VCo2NiSi2 [Pmc2_1] (under biaxial strain of +0.8% in the (001) plane) was studied in DFT-PBE, where its average volume per atom equals 11.9 Å3/atom.
Ta4VCN4 [Cm] (under uniaxial strain of +3% in the [001] direction) was studied in PET-MAD-S 1.6 (machine-learned potential), where its average volume per atom equals 10.7 Å3/atom.
When LiBr (Fm-3m) is measured, the volume is 20.81 Å³/atom (diffraction). Within DFT-r2SCAN, LiBr [F-43m] is found to have an average volume per atom of 24.8 Å3/atom.
Within DFT-r2SCAN, CoNi2Si6 [Immm] (P = 2.5 GPa) is found to have an average volume per atom of 12.5 Å3/atom.
Within PET-OMat-S (machine-learned potential), ordered CoGa0.5Al0.5 [P4/mmm] (under uniaxial strain of +1% in the [110] direction) is found to have an average volume per atom of 11.8 Å3/atom.
Within SevenNet-0+D3(BJ) (machine-learned potential), β-InSe [P63/mmc] is found to have an average volume per atom of 29.8 Å3/atom.
Within PET-OMat-S (machine-learned potential), Pb2TiNbO6 [P4/mmm] is found to have an average volume per atom of 13.3 Å3/atom.
HgMnTe2 [P-4m2] was studied in DFT-PBE, where its average volume per atom equals 33.5 Å3/atom.
ordered Ga0.2Al0.8P [Imm2] was studied in SCAN, where its average volume per atom equals 20.4 Å3/atom.
Fe6Co6PtNi [P4mm] (under biaxial strain of +1% in the (100) plane) was studied in PET-OMat-S (machine-learned potential), where its average volume per atom equals 11.8 Å3/atom.
When ZrRh (Pm-3m) is measured, the volume is 17.24 Å³/atom (diffraction). Within DFT-r2SCAN, B2 ZrRh is found to have an average volume per atom of 17.7 Å3/atom.
K4Sb2O5 [Amm2] (under uniaxial strain of -3.6% in the [001] direction) was studied in DFT-PBE, where its average volume per atom equals 21.2 Å3/atom.
When CaFeO2 (P4/mmm) is measured, the volume is 12.69 Å³/atom (diffraction). infinite-layer CaFeO2 [P4/mmm] was studied in MACE-MPA-0 (machine-learned potential), where its average volume per atom equals 13.0 Å3/atom.
In experiments on unstrained PbHfS3 (Pnma), the volume is 23.40 Å³/atom (diffraction). PbHfS3 [Pnma] (under uniaxial strain of -1% in the [010] direction) was studied in DFT-PBEsol, where its average volume per atom equals 22.6 Å3/atom.
Experimentally, CuZn (Pm-3m) has a volume of 12.77 Å³/atom (diffraction). CuZn [R-3m] was studied in DFT-PBEsol, where its average volume per atom equals 12.4 Å3/atom.
Within DFT-PBE, H2PbRu2As2O10 [C2/m] (remark: not the ground state) is found to have an average volume per atom of 12.3 Å3/atom.
As measured, Si (Fd-3m) has a volume of 20.02 Å³/atom (298 K, diffraction). Within PET-MAD-S 1.6 (machine-learned potential), diamond cubic Si is found to have an average volume per atom of 20.2 Å3/atom.
Within MACE-MPA-0 (machine-learned potential), TaNbSe5 [Imma] is found to have an average volume per atom of 28.3 Å3/atom.
In2Ga2PAs3 [R3m] was studied in DFT-PBEsol, where its average volume per atom equals 24.7 Å3/atom.
In experiments on unstrained CsF (Fm-3m), the volume is 27.11 Å³/atom (diffraction). rock-salt CsF [Fm-3m] (+3% biaxial strain in the (001) plane) was studied in MACE-MPA-0 (machine-learned potential), where its average volume per atom equals 29.4 Å3/atom.
Within DFT-PBE, La2AlLuO6 [Pm] is found to have an average volume per atom of 15.2 Å3/atom.
CoCuGe2 [Pmn2_1] (under biaxial strain of -1% in the (100) plane) was studied in SevenNet-0 (machine-learned potential), where its average volume per atom equals 13.9 Å3/atom.
Within DFT (LDA), CoNiCu2 [P4mm] (under biaxial strain of -1.2% in the (001) plane) is found to have an average volume per atom of 10.4 Å3/atom.
AlInGa4As6 [Cm] (under biaxial strain of +3.6% in the (001) plane) was studied in PBE+D3(BJ), where its average volume per atom equals 25.2 Å3/atom.